Formula, Space group, System, Method, Remark, V/N [Å^3/atom], observed
TiP-type HfP, P63/mmc, -, rev-vdW-DF2, -, 18, -
wurtzite AlN, P63mc, -, rev-vdW-DF2, -, 11, volume = 10.43 Å³/atom (diffraction)
Co2B, I4/mcm, -, rev-vdW-DF2, -, 9, volume = 8.85 Å³/atom (diffraction)
C15 ZrZn2, No. 227, -, rev-vdW-DF2, -, 17, volume = 16.86 Å³/atom (diffraction)
CdI2-type cobalt(II) bromide, -, -, rev-vdW-DF2, open d shells are described poorly without a U, 24, -
β-silicon nitride, No. 176, -, rev-vdW-DF2, has imaginary modes, 11, "volume = 10.39 Å³/atom (150 K, diffraction)"
ZrBr (zirconium monobromide), No. 166, -, rev-vdW-DF2, -, 25, volume = 24.86 Å³/atom (diffraction)
NiAl, Pm-3m, CsCl type structure, RPBE, -, 12, volume = 11.96 Å³/atom (diffraction)
hcp Zn, P63/mmc, -, rev-vdW-DF2, -, 15, volume = 15.21 Å³/atom (diffraction)
RhZn13, C2/m, -, rev-vdW-DF2, -, 15, -
tetragonal tungsten disilicide, -, -, rev-vdW-DF2, -, 14, volume = 13.48 Å³/atom (diffraction)
WO2F2 (tungsten difluoride dioxide), No. 63, -, rev-vdW-DF2, has imaginary modes, 13, -
Nb4N5, No. 87, -, rev-vdW-DF2, -, 11, volume = 11.28 Å³/atom (diffraction)
D8m pentatungsten trisilicide, -, -, rev-vdW-DF2, -, 14, -
CrB-type ZrAl, -, -, rev-vdW-DF2, -, 20, -
Nb3I8, R-3m, -, rev-vdW-DF2, open d shells are described poorly without a U, 32, volume = 31.62 Å³/atom (diffraction)